tetragonal Al3SiSr (I4mm); r2SCAN; volume: 21 Å^3/atom
Cd2Ge2As3N (C2); r2SCAN; volume: 22 Å^3/atom
SrBi2Nb2O9 (Cmc21); r2SCAN; volume: 14 Å^3/atom; vs expt.: volume 13.53 Å³/atom (diffraction)
orthorhombic Fe6Ga6Sc (Immm); r2SCAN; volume: 14 Å^3/atom; vs expt.: volume 13.99 Å³/atom (diffraction)
InAlTe3 (Cc); r2SCAN+rVV10; volume: 34 Å^3/atom
tetragonal Al2OY4 (I4/mmm); r2SCAN; volume: 24 Å^3/atom
cubic MnNi7 (Fm-3m); r2SCAN; volume: 11 Å^3/atom
tetragonal CoZn3 (I4/mmm); r2SCAN; volume: 13 Å^3/atom